Compound & Space group & System & Method & Result & observed \\
\hline
Pt$_{2}$Sn$_{2}$VTe$_{10}$ & P-3m1 & - & rev-vdW-DF2 & ρ 7.794 g/cm³; mean NN distance 2.832 Å; cell length a 4.085 Å; cell length c 28.82 Å; Te-site bond length averaged over the 3 nearest neighbours 2.838 Å & - \\
Pt6Se & R-3m & - & SCAN & density of states within about 0.2 eV of the Fermi energy 0.610 states/eV per atom & - \\
MnGe & P213 & +1.5% uniaxial strain along [001] & DFT-LDA & density of states within about 0.2 eV of the Fermi energy 0.453 states/eV per atom; electron spin polarization in an energy window around E$_{F}$ -21.47 %; largest single-site spin moment (m$_{max}$) 2.255 μ_B & unstrained MnGe (B20, P213): ordered moment = 1.81 μB (for Mn, neutron powder diffraction) \\
CoRh$_{2}$ & C2/m & - & r2SCAN meta-GGA & Rh-site bond length averaged over the 12 nearest neighbours 2.653 Å & - \\